Computed values

r2SCAN meta-GGA predicts that InPt$_5$As [P4/mmm] has a volume of 16 Å3/atom.
GGA-PBEsol gives Cu$_3$Al$_2$Ge [R$\bar{3}$m] a volume of 14 Å3/atom.
Experimentally, HgNa4P2 (R-3m) has a volume of 26.32 Å³/atom (diffraction). GAM predicts that HgNa$_4$P$_2$ [R$\bar{3}$m] has a volume of 27 Å3/atom.
HSE06 hybrid DFT gives In$_2$RhCoO$_8$ [P$\bar{1}$] a volume of 11 Å3/atom.
GGA-PBEsol predicts that NiZrSi [P6$_3$mc] has a volume of 15 Å3/atom.
r2SCAN meta-GGA gives MoRh2 [Cmcm] a volume of 14 Å3/atom.
r²SCAN+D3(BJ) gives SnPtS$_4$ [C2/m] a volume of 21 Å3/atom.
HSE06+D3(BJ) predicts that ordered ReS1.5Se0.5 [Pm] has a volume of 17 Å3/atom.
GFN1-xTB (tight binding) gives SnGe4Si7 [P3m1] a volume of 23 Å3/atom.
r2SCAN meta-GGA gives IrRhPt10 [C2/m] (+3% biaxial strain in the (001) plane) a volume of 15 Å3/atom.
GFN1-xTB (tight binding) gives ordered In$_{0.625}$Al$_{0.375}$P [Cm] a volume of 24 Å3/atom.
In the lab, SiC (R3m) at ambient pressure shows a volume of 10.35 Å³/atom (diffraction). HSE06 hybrid DFT predicts that SiC [I2$_1$2$_1$2$_1$] (P = 20 GPa) has a volume of 10 Å3/atom.
GGA-PBEsol gives Ca2MnAg3Ge4 [C222] a volume of 19 Å3/atom.
r2SCAN meta-GGA predicts that ordered Cd$_{0.75}$Zn$_{0.25}$S$_{0.75}$Te$_{0.25}$ [P3m1] (+3% biaxial strain parallel to (0001)) has a volume of 27 Å3/atom.
DFT-LDA predicts that Al$_5$Nb [Amm2] has a volume of 16 Å3/atom.
BEEF-vdW predicts that Zn$_2$Mg$_2$Sr [C2/m] has a volume of 26 Å3/atom.